Computed values

HSE06 gives the (100) tetragonal Na$_2$MgSnSe$_4$ surface (space group I-4, tetragonal) (film 13.8 angstroms in thickness) a calculated minimum direct band gap of 2.606 eV.
HSE12s predicts that the (001) surface plane of monoclinic Al$_2$O$_3$ (aluminum(III) oxide) (space group P2$_1$/c, monoclinic) (film 5.0 angstroms in thickness) has a calculated minimum direct band gap of 5.941 eV. In experiments on bulk Al2O3 (α, R-3c), the band gap is 8.8 eV (300 K).
HISS predicts that monoclinic ZrS$_2$Br$_2$ (space group C2/m, monoclinic) has a calculated minimum direct band gap of 2.795 eV.
LDA predicts that the (100) TlSe-type thallium monosulfide surface (film 11.5 angstroms in thickness) has a calculated minimum direct band gap of 0.989 eV. When bulk TlS (α-NaFeO2 type, R-3m) is measured, the optical gap is 1.0 eV (normal conditions, approximate, optical absorption).
HISS gives trigonal Be$_2$HgZnTe$_4$ (space group P3m1, trigonal) a calculated minimum direct band gap of 1.843 eV and a hole conductivity effective mass (directional harmonic mean) of 0.315 m_0.
N12-SX gives the (010) monoclinic Hg$_2$Zn$_3$Se$_3$Te$_2$ surface (space group Cm, monoclinic) (film 4.2 angstroms in thickness) a calculated minimum direct band gap of 2.582 eV.
HSE06 predicts that the (11-20) trigonal Al$_2$B$_2$P$_3$As surface (space group P3m1, trigonal) (film 8.8 angstroms in thickness) has a calculated minimum direct band gap of 1.607 eV.
HSEsol+SOC predicts that a 2D form of monoclinic InGa$_2$Te$_3$ (space group Cm, monoclinic) (1-layer-thick film) has a calculated minimum direct band gap of 1.970 eV.
r²SCAN+D3(BJ) predicts that the (110) monoclinic ScAgF$_4$ surface (space group P2$_1$/c, monoclinic) (film 9.7 angstroms in thickness) has a calculated minimum direct band gap of 2.787 eV.
HSE06+D3(BJ) predicts that monoclinic Pd$_2$GeO$_6$ (space group C2/m, monoclinic) has a calculated minimum direct band gap of 3.222 eV and a hole conductivity effective mass (directional harmonic mean) of 2.322 m_0.
vdW-DF2 gives the (110) orthorhombic Sr$_2$PtH$_6$ surface (space group Cmce, orthorhombic) (film 7.7 angstroms in thickness) a calculated minimum direct band gap of 2.090 eV.
LDA gives the (11-20) surface of PbSnTe2 (space group R-3m) (11.2 Å film) (remark: doubtful: the gap is so narrow that the bands may be crossed or inverted) a calculated minimum direct band gap of 0.139 eV.
HSE06 predicts that the (010) surface of PbSnS2 (space group C2/m) (10.3 Å film) has a calculated minimum direct band gap of 0.165 eV.
r²SCAN+D3(BJ) gives a 2D form of monoclinic AsP (space group C2/m, monoclinic) (2 layers thick) a calculated minimum direct band gap of 1.391 eV. In experiments on bulk AsP (alloy, Cmce), the band gap is 0.23 eV (FTIR absorption).
HSE12s gives the (11-20) surface of Cs2PdTeO6 (space group P-3m1) (6.4 Å film) a calculated minimum direct band gap of 4.282 eV.
HSEsol predicts that the (010) orthorhombic MgHgS$_2$ surface (space group Pmc2$_1$, orthorhombic) (film 14.0 angstroms in thickness) has a calculated minimum direct band gap of 2.349 eV.
HSEsol gives orthorhombic CsK$_2$CdF$_5$ (space group Immm, orthorhombic) a calculated minimum direct band gap of 6.461 eV.
HSE06 predicts that the (100) tetragonal AgCuIn$_2$Se$_4$ surface (space group I-42m, tetragonal) (film 5.9 angstroms in thickness) has a calculated minimum direct band gap of 1.308 eV. In experiments on AgCuIn2Se4 (alloy, I-42d), the band gap is 1.14 eV (film, optical absorption).
HSE06 gives the (11-20) rhombohedral Sr$_2$CuO$_2$Br surface (space group R-3m, rhombohedral) (film 8.0 angstroms in thickness) a calculated minimum direct band gap of 3.011 eV.
HSE06 predicts that a (11-20) film of SrHgO2 (about 12 Å thick, with Cd for the outermost Hg) has a calculated minimum direct band gap of 3.788 eV.
r2SCAN predicts that the (100) tetragonal Mg$_2$HgZnS$_4$ surface (space group I-42m, tetragonal) (film 11.3 angstroms in thickness) has a calculated minimum direct band gap of 2.263 eV.
LDA predicts that a (100) slab of SrS$_3$ (strontium trisulfide) (thickness ~13 Å, Te replacing the outermost S atoms) has a calculated minimum direct band gap of 1.270 eV.
HSE06 predicts that the (11-20) rhombohedral Ga$_3$Al$_2$N$_3$P$_2$ surface (space group R3m, rhombohedral) (film 6.8 angstroms in thickness) has a calculated minimum direct band gap of 1.839 eV.
r2SCAN predicts that Hg2ZnTe3 (space group P3m1) (remark: doubtful: the gap is so narrow that the bands may be crossed or inverted) has a calculated minimum direct band gap of 0.020 eV.